Calculated properties

[PBEsol] HfMoSe4, isolated sheet: DOS near E_F (about ±0.2 eV) = 0.529 states/eV per atom
[rev-vdW-DF2] NbMoSSe3 (P3m1) (remark: doubtful: it includes the strain energy of another functional's geometry): ΔE_f = -0.83 eV/atom
[PET-MAD-S 1.6 (machine-learned potential)] ordered AgBr0.75Cl0.25 (Pm-3m): average volume per atom = 23.6 A^3/atom
[rev-vdW-DF2] WVSe4 (P-6m2): magnetic moment per atom = 0.14 μ_B/atom
[PBE] BaTaSbO6 (F-43m), cell parameters taken from SrTaSbO6: effective mass of electrons = 0.37 m_0
[LDA] Pb2NbRuO6 (P4/mmm), biaxially strained by -2.25% in the (001) plane: magnetic moment per atom = 0.08 μ_B/atom
[PBEsol] TiTa3Co8 (P-4m2), (001) biaxial strain, ε_∥ = -3%, ε_⊥ = 0: magnetic moment per atom = 0.00 μ_B/atom
[vdW-DF-cx] ordered Rb0.5K0.5AsF6 (P-1), biaxially strained by +0.8% in the (001) plane: computed band gap = 5.20 eV
[PBE] calcite-type VBO3 (R-3c), ferromagnetic configuration: cell length a = 4.647 Å, unit cell dimension c = 14.70 Å, crystallographic density D_x = 3.978 g cm⁻³, mean distance to the closest neighbouring atom = 1.519 Å [experimental value: VBO3 (R-3c): a = 4.573, c = 14.32 Å (diffraction)]
[r²SCAN] ordered NbMoGe1.5Si2.5 (Amm2): average volume per atom = 14.6 A^3/atom
[SCAN] Li2GdIn (Fm-3m): average volume per atom = 20.0 A^3/atom
[PBEsol] KYHf2Se6 (Amm2): average volume per atom = 27.8 A^3/atom
[PET-MAD-S 1.6 (machine-learned potential)] Zr5SiN8 (R-3m): lowest ω_opt(Γ) (< 0 if imaginary) = -133.8 cm⁻¹
[HSE06@PBE] Zn3In2S6 (P3m1), +1.2% biaxial strain in the (0001) plane: computed band gap = 1.20 eV [experimental value: Zn3In2S6 (P3m1): optical gap = 2.74 eV (extrapolated as for an indirect gap, at room temperature, by diffuse reflectance, on a powder)]
[SevenNet-l3i5 (machine-learned potential)] SnGe2Se3 (P-3m1): average volume per atom = 24.6 A^3/atom
[GW (G₀W₀@PBE)] ordered In0.5Sc0.25Al0.25N (P3m1), cell parameters taken from In2GaAlN4: computed min. direct gap = 1.632 eV
[LDA] AlBN2 (P3m1): computed band gap = 4.12 eV
[r²SCAN] ordered Hf0.5Ti0.5O2 (P4/mmm): cell length a = 3.484 Å, unit cell dimension c = 4.926 Å, crystallographic density D_x = 8.063 g cm⁻³, mean distance to the closest neighbouring atom = 2.120 Å [experimental value: Hf0.5Ti0.5O2 (Pbcn): density = 7.21 g/cm³]
[PBEsol] Cu2SSe (P3m1), -3% biaxial strain in the (100) plane: unit cell dimension c = 16.40 Å, crystallographic density D_x = 5.733 g cm⁻³, mean distance to the closest neighbouring atom = 2.269 Å, distance from copper to the closest atom in its first coordination shell = 2.257 Å, maximum first-shell bond length around copper = 2.935 Å, (100) out-of-plane strain = 4.032 %
[RPBE] AgCuIn (Imm2), pressurized to 3 GPa: DOS near E_F (about ±0.2 eV) = 0.239 states/eV per atom, ⟨v_F⟩ = 12.07 10⁵ m/s
[PET-OMat-S (machine-learned potential)] RuCoNiSi6 (I4mm): G_H = 45.46 GPa, VRH-averaged elastic modulus E = 123.8 GPa, elastic constant C11 = 196.0 GPa, elastic constant C12 = 105.4 GPa, elastic constant C13 = 138.0 GPa, elastic constant C33 = 198.9 GPa
[PBEsol] ordered W0.75Mo0.25O3 (Amm2): cell length a = 5.320 Å, b = 10.64 Å, unit cell dimension c = 7.874 Å, crystallographic density D_x = 6.255 g cm⁻³, mean distance to the closest neighbouring atom = 1.826 Å
[rVV10] B6N5As (R32): lowest ω_opt(Γ) (< 0 if imaginary) = -199.7 cm⁻¹
[PBEsol+D3(BJ)] AgGaSeTe (Cm) (remark: doubtful: it includes the strain energy of another functional's geometry): ΔE_f = -0.09 eV/atom